DFT results

Calculations on ScIrGa5 (space group No. 123) with DFT (r2SCAN) yield a V/N of 17.0 Å³ per atom.
With hybrid DFT (HSE06), we obtain for Heusler VNi2Sn a V/N of 13.9 Å³ per atom. Experiment gives it a volume of 13.74 Å³/atom (diffraction).
Calculations on ordered Rb0.5K0.5TlIn2Te2 (space group No. 12) with DFT (PBEsol) yield a V/N of 32.7 Å³ per atom.
Calculations on Pd2GaAl2 (space group No. 12) with optPBE-vdW yield a V/N of 16.6 Å³ per atom.
With vdW-DF2, we obtain for Cs3SO4F (space group P-43m) a V/N of 23.5 Å³ per atom.
With SevenNet-0 (machine-learned potential), we obtain for Hf4ZnCu (space group No. 123) a V/N of 19.3 Å³ per atom.
With r2SCAN+D3(BJ)-ATM+SOC, we obtain for Mg4TaNbN6 (space group C2) a V/N of 10.3 Å³ per atom.
With MACE-MPA-0+D3(BJ) (machine-learned potential), we obtain for double perovskite Ba2LuTaO6 a V/N of 14.8 Å³ per atom.
Calculations on LiYTe2 (space group No. 156) with PET-MAD-S 1.6 (machine-learned potential) yield a V/N of 31.5 Å³ per atom.
With hybrid DFT (HSE06), we obtain for ordered Sr1.5Ca2.5RuN4 (space group No. 1) a V/N of 16.2 Å³ per atom.
Calculations on RbAgSe (space group No. 194) with DFT (r2SCAN) yield a V/N of 29.7 Å³ per atom.
With GFN1-xTB (tight binding), we obtain for Zr2S (space group No. 164) a V/N of 24.9 Å³ per atom.
Calculations on Li2YO6I (space group No. 148) (under an applied pressure of 12 GPa) with DFT (PBEsol) yield a V/N of 10.5 Å³ per atom.
With PBEsol+D3(BJ), we obtain for MgHgPb2P4 (space group I-4) a V/N of 25.8 Å³ per atom.
With r2SCAN+D3(BJ), we obtain for ZrSn2Se6 (space group No. 148) a V/N of 26.5 Å³ per atom.
With vdW-DF-C09, we obtain for AgYTe2 (space group R3m) a V/N of 33.5 Å³ per atom.